Simulation summary

r²SCAN gives FeCoPdNi (Pmmm) a calculated energy band gap of 0.00 eV.

r²SCAN predicts that FeNiV₂O₈ (C2/m) has a maximum local spin moment of 3.990 μ_B.

PBEsol gives PdPtTe2 (P-3m1) a cell volume per atom of 21.5 Å3/atom.

Tersoff (force field) predicts that GeSi₂ (P3̄m1) (remark: without LO-TO splitting) has a highest optical phonon frequency at Γ of 519 cm⁻¹.

r²SCAN predicts that ScHf₅ (P6̄2m) (pressure: 3 GPa) has a calculated energy band gap of 0.00 eV.

PBEsol gives CdHg₂S₃ (P3m1) (lattice parameters set to CdHg₂Se₃ values) a ⟨dNN⟩ of 2.649 Å and an average distance from the S site to its 4 nearest neighbors of 2.652 Å.

mBJ predicts that CuMnO₂ (P1̄) (pressure: 3 GPa) has a maximum local spin moment of 3.545 μ_B. Measurements on CuMnO2 (triclinic low-temperature crednerite (C-1 setting), P-1) at ambient pressure find an ordered moment of 3.03 μB (for Mn, 4 K, neutron powder diffraction).

rev-vdW-DF2 gives NbW₃S₂Se₆ (P3m1) a density of states N(E) averaged over approximately EF ± 0.4 eV of 0.248 states/eV per atom.

PBEsol0 gives ordered Mg₀.₅Hg₀.₅Se (P3m1) a calculated Eg^dir of 1.585 eV.

LDA gives IrPtGeSi (Pmn21) (remark: doubtful: it includes the strain energy of another functional's geometry) a formation energy of -0.62 eV per atom.

LDA gives RuGe (Pm-3m) (on the lattice of RuSi) a bulk modulus of 371 GPa.

WC gives Ta5V5N12 (P321) a net magnetization of 0.09 μ_B/atom.

PBEsol predicts that Sb2AlP3 (P-6m2) has a density ρ of 4.107 g/cm³, a ⟨dNN⟩ of 2.562 Å, a length of lattice vector a of 4.481 Å, a lattice constant c of 8.452 Å and an average distance from the Al site to its 5 nearest neighbors of 2.565 Å.

r2SCAN+D3(BJ) gives Sr2CuO2Br2 (I4/mmm) a density of states N(E) averaged over approximately EF ± 0.2 eV of 0.121 states/eV per atom.

PET-MAD-S 1.6 (machine-learned potential) predicts that InGaTe₃ (Cm) (remark: doubtful: it relaxed to a cell whose proportions differ from the given one's by over 8%) has a formation energy of -0.32 eV per atom.

LDA predicts that GaBPSb (P3m1) (remark: doubtful) has a ⟨ε∞⟩ of 11.22 and a static refractive index n(0) averaged over directions of 3.350.

PET-OMat-S (machine-learned potential) gives Li₂ZnMnO₄ (P6̄m2) (remark: without LO-TO splitting) a highest optical phonon frequency at Γ of 574 cm⁻¹.

PBE predicts that ZrSiC₂ (P3m1) has a hole effective mass mh* harmonically averaged over directions of 0.584 m_0.

PET-OMat-S (machine-learned potential) predicts that CuAu-ordered Ga₀.₅Al₀.₅N (P4̄m2) has an isotropic aggregate VS of 4.991 km s⁻¹ and a Debye temperature ΘD from the average sound velocity of 736.3 K.

r2SCAN+rVV10 gives PbHgSe₂ (Cm) a hole effective mass mh* harmonically averaged over directions of 0.488 m_0.

SevenNet-0 (machine-learned potential) gives ZnF₂ (Fm3̄m) an energy relative to the rutile phase of 123.2 meV/atom.

PBEsol gives Ta₃N₅ (Imm2) (biaxial ε∥ = -3%, (001) plane) an average electron effective mass of 0.99 m_0.

HSE06@PBE gives Sn₂CO₂ (I4̄m2) (pressure: 1.5 GPa) a calculated Eg^dir of 1.401 eV.

PBEsol predicts that fcc Pt has a bulk modulus of 290 GPa. Experimentally, it has a bulk modulus of 278.3 GPa (fcc).

GFN1-xTB (tight binding) predicts that ordered Sn₀.₁Ge₀.₁Si₀.₈ (R3m) (biaxial ε∥ = +0.75%, (0001) plane) (remark: doubtful: the gap is so narrow that the bands may be crossed or inverted) has a calculated Eg^dir of 0.552 eV.

PBEsol predicts that a 2D sheet of ordered ReS₁.₅Se₀.₅ has a density of states N(E) averaged over approximately EF ± 0.2 eV of 0.251 states/eV per atom.

r²SCAN gives ordered Ge₀.₅Si₀.₅O₂ (F4̄3m) (pressure: 5 GPa) a cell volume per atom of 18.1 Å3/atom.

vdW-DF2 gives TaNb₂WO₈ (P1̄) (uniaxial strain ε = -3% along [010]) a density of states N(E) averaged over approximately EF ± 0.4 eV of 0.411 states/eV per atom.

PBE+U gives Ni₂TiO₅ (C2/c) a calculated Eg sampled on the k-grid (possibly larger than the full-zone gap, set to 0 when less than 0.1 eV) of 0.00 eV.

RPBE gives Ni2GeSi (P21) a calculated energy band gap of 0.00 eV.

LDA predicts that CdI2-type FeBr₂ (P3̄m1) (uniaxial strain ε = +1% along [112̄0]) has a density of states N(E) averaged over approximately EF ± 0.2 eV of 1.050 states/eV per atom, a Fermi velocity averaged over the Fermi surface of 1.045 10⁵ m/s, an electron spin polarization in an energy window around EF of -100 %, a maximum local spin moment of 3.436 μ_B, a strain energy Es of 0.525 meV/atom and a uniaxial stress σ (positive in tension) of 0.676 GPa. In experiments on unstrained FeBr2 (P-3m1), the ordered moment is 4.2 μB (for Fe, 4.2 K).

MACE-MPA-0 (machine-learned potential) gives NaLiTa2O6 (R3) a bulk modulus of 103 GPa.